| compound | space group | method | result | measured |
|---|---|---|---|---|
| Nb$_{2}$IrGa | Pmmm, orthorhombic | r2SCAN | states at Fermi level with spin-orbit coupling 0.56 per eV per atom | - |
| Zr2Ti | Cmcm | r2SCAN | electrons per atom (filled shells, Zr 4d) 3.2; band centre from the Fermi level (filled shells, Zr 4d) -1.57 eV; electrons per atom (filled shells, Ti 3d) 2.8; band centre from the Fermi level (filled shells, Ti 3d) -1.29 eV | - |
| MgZn2Ga7 | Cmmm | r2SCAN | mean Bader charge (Mg) 1.55 e; mean Bader charge (Zn) 0.09 e; mean Bader charge (Ga) -0.25 e | - |
| Zr$_{2}$Ru | Cmcm, orthorhombic | r2SCAN | volume 19.1 Å³ per atom | - |
| La$_{2}$W$_{2}$C$_{3}$ | C2/m, monoclinic | r2SCAN | unscreened plasma energy of free electrons 3.19 eV; least unscreened plasma energy over polarisations 2.61 eV; lowest plasmon 15.44 eV; plasmonic quality −ε1/ε2 at 633 nm 0.12; sunlight absorbed by an opaque piece 48 %; daylight through a 10 nm film 35 % | - |
| Ba$_{2}$Pd$_{6}$AuB | R-3m, rhombohedral | r2SCAN | colour CIELAB (L*) 78; colour CIELAB (a*) 1; colour CIELAB (b*) 2; colour CIELAB (C*) 2 | - |
| MgRu$_{2}$Si$_{2}$ | P4/mbm, tetragonal | r2SCAN | volume 13.8 Å³ per atom | - |
| RbPb$_{3}$Br$_{7}$ | C2/m, monoclinic | HSE06 | theoretical least direct gap 3.46 eV; theoretical band gap with spin-orbit coupling 2.84 eV; theoretical least direct gap with spin-orbit coupling 2.88 eV | - |
| Ba$_{2}$In$_{5}$As$_{5}$ | Pnma, orthorhombic | r²SCAN+rVV10 | hole mass (along a) 0.29 m_e; hole mass (along b) 0.99 m_e; hole mass (along c) 20 m_e | - |
| C5H9EuN2O8 | C2221 | r²SCAN+rVV10 | volume 10.6 Å³ per atom | volume 10.75 Å³/atom (296 K, diffraction) |
| YPd2Al5 | Immm | r2SCAN | absorption of a small sphere in water (400 to 700 nm) 12 μm²/μm³; absorption of a small sphere in water (700 to 1350 nm) 5.5 μm²/μm³ | - |
| Ni3OF5 | Pm | r²SCAN+U | electrons per atom (filled shells, Ni 3d) 8.1; band centre from the valence band top (filled shells, Ni 3d) -2.52 eV; electrons per atom (filled shells, O 2p) 4.8; band centre from the valence band top (filled shells, O 2p) -3.09 eV; electrons per atom (filled shells, F 2p) 5.7; band centre from the valence band top (filled shells, F 2p) -3.95 eV | - |